Os<sub>3</sub>Ti<sub>2</sub>Zr [P-3m1] was studied in LDA, where its density of states within about 0.4 eV of the Fermi level equals 0.247 states/eV per atom and its energy of mixing from TiOs and ZrOs in the Pm-3m structure equals 50.66 meV/atom. Br<sub>2</sub>Cl<sub>2</sub>HgK<sub>2</sub> [C2/m] was studied in DD-r2SCANH, where its calculated band gap equals 4.80 eV. C<sub>2</sub>CuNa [P4/mmm] (-0.5% [100] uniaxial strain) was studied in evGW0@r2SCAN, where its calculated band gap equals 2.21 eV. Within MVS, AgAuCa<sub>2</sub> [Amm2] is found to have a density of states within about 0.2 eV of the Fermi level of 0.580 states/eV per atom and a mean Fermi velocity of 5.418 10⁵ m/s. Within PBEsol, Zr4PtGe [I422] is found to have a resistivity times mean free path, ρλ (in the basal plane) of 16.69 10⁻¹⁶ Ω m², a resistivity times mean free path, ρλ (along c) of 15.13 10⁻¹⁶ Ω m², a Poisson's ratio (Hill average) of 0.374, a longitudinal speed of sound in a polycrystal of 4.553 km/s, a transverse speed of sound in a polycrystal of 2.040 km/s and an elastic Debye temperature of 254.2 K. Co<sub>4</sub>Pt [Immm] was studied in r2SCAN, where its density of states within about 0.2 eV of the Fermi level equals 0.781 states/eV per atom, its spin polarisation near the Fermi level equals -67.04 % and its largest spin moment on one atom equals 2.068 μB. Within AM05, LiCuAl2O4 [R-3m] (2 + 2 superlattice) (remark: doubtful: it includes the strain energy of another functional's geometry) is found to have a formation energy of -2.29 eV per atom. Within HSE06, Cd<sub>2</sub>MgTe<sub>5</sub>Zn<sub>2</sub> [R3m] is found to have a volume of 32.5 Å³ per atom. Within PBEsol, CdIrZn2 [I-4m2] is found to have a bulk modulus of 154 GPa. Al<sub>6</sub>As<sub>3</sub>GaP<sub>4</sub> [R3m] was studied in PET-OMat-S (machine-learned potential), where its volume equals 22.0 Å³ per atom. Within PBEsol, Cu<sub>4</sub>FeS<sub>4</sub> [I-42m] is found to have a density of states within about 0.2 eV of the Fermi level of 0.340 states/eV per atom, a spin polarisation near the Fermi level of 87.39 %, a shear modulus (Hill average) of 35.42 GPa, a Young's modulus (Hill average) of 94.50 GPa, an elastic constant C11 of 134.4 GPa and an elastic constant C12 of 72.36 GPa. rhombohedral LaAlO3 [R-3c] was studied in PBEsol, where its lowest optical phonon at the zone centre (negative if imaginary) equals 25.92 cm⁻¹, its mean lattice thermal conductivity at 300 K equals 8.326 W/(m K), its lattice thermal conductivity across the c axis at 300 K equals 7.626 W/(m K), its lattice thermal conductivity along the c axis at 300 K equals 9.725 W/(m K) and its mean lattice thermal conductivity at 300 K with a single isotope of each element equals 8.333 W/(m K). In experiments on it, the thermal conductivity is 9 W/(m K) (295 K) and the thermal conductivity is 11.5 W/(m K) (295 K, dc heated bar). SrCu2Sn2 [C2/m] was studied in rVV10 (remark: doubtful: it includes the strain energy of another functional's geometry), where its formation energy equals -0.33 eV per atom. MnPt<sub>5</sub> [Cmmm] (biaxially strained by +2% in the (010) plane, cell otherwise fixed) was studied in r2SCAN, where its magnetic moment equals 0.88 μB per atom. Pb2HgZnS4 [P3m1] was studied in AM05, where its hole mass (harmonic mean over directions) equals 0.405 m_e. Cu<sub>2</sub>GaS<sub>4</sub>Sc [I-4] was studied in MS0, where its calculated band gap equals 1.58 eV. Within PBEsol, HfReB2 [Amm2] (remark: without LO-TO splitting) is found to have a highest zone-center phonon of 673 cm⁻¹. beta-cristobalite O<sub>2</sub>Si [I-42d] was studied in PET-OMAD-S (machine-learned potential), where its bulk modulus equals 22 GPa. In experiments on O2Si (amorphous, fused silica), the bulk modulus is 38 GPa. Mg<sub>2</sub>Ni<sub>3</sub>Si [R-3m] was studied in r2SCAN, where its volume equals 12.9 Å³ per atom. Within optB86b-vdW, Ge<sub>2</sub>TaW<sub>2</sub>Zr [P4mm] (remark: doubtful: it includes the strain energy of another functional's geometry) is found to have a formation energy of -0.23 eV per atom. Within HSE06, CdMn<sub>4</sub>Nb [F-43m] (constrained to the NbMn<sub>4</sub>In lattice) is found to have a magnetic moment of 2.19 μB per atom. ordered Al<sub>0.4</sub>Sc<sub>0.6</sub>N [C2/m] was studied in PBEsol, where its volume equals 10.1 Å³ per atom. CdNbNi<sub>2</sub> [P4/mmm] was studied in r2SCAN (remark: doubtful), where its mean Fermi velocity equals 3.795 10⁵ m/s. Within r2SCAN, Au<sub>4</sub>HfMg<sub>2</sub>Zr [P4/mmm] is found to have a volume of 18.6 Å³ per atom.